First-principles data

Hf6GeAs2 [No. 189], ordered, space group P-62m, 42% unlike pairs by GGA-PBEsol => volume per atom 18.7 Å3/atom
SnSrO3 [No. 74], under biaxial strain of -1% in the (100) plane by rigid-ion Morse (force field) => volume per atom 13.2 Å3/atom [lab value: unstrained SnSrO3 (Pnma): volume = 13.13 Å³/atom (diffraction)]
SnCdPb2Te4 [No. 74], ordered, space group Imma, 46% unlike pairs by GGA-PBEsol => volume per atom 31.1 Å3/atom
AlCsS2 [No. 15] by r²SCAN => volume per atom 31.3 Å3/atom
Cu2CaO2 [No. 141] by MACE-MPA-0 (machine-learned potential) => volume per atom 13.6 Å3/atom
SnRb2Cl4 [No. 12] by PET-OMat-S (machine-learned potential) (remark: doubtful: it relaxed to a cell whose proportions differ from the given one's by over 8%) => volume per atom 34.3 Å3/atom
Ta2CaBaO6 [No. 123] by MACE-MPA-0 (machine-learned potential) => volume per atom 13.5 Å3/atom
Sc2C [No. 164] by CHGNet 0.3.0 (machine-learned potential) => volume per atom 18.0 Å3/atom
Fe3Mn [No. 51], uniaxially strained by +4.5% along [100] by MEAM (force field) => volume per atom 12.1 Å3/atom
CrCs2F5 [No. 123] by GGA-PBEsol => volume per atom 20.9 Å3/atom
HfZrTi2As2 [I4mm] by GGA-PBEsol => volume per atom 17.0 Å3/atom
CdHgSSe [P3m1], -2.4% biaxial strain in the (0001) plane by r²SCAN => volume per atom 26.8 Å3/atom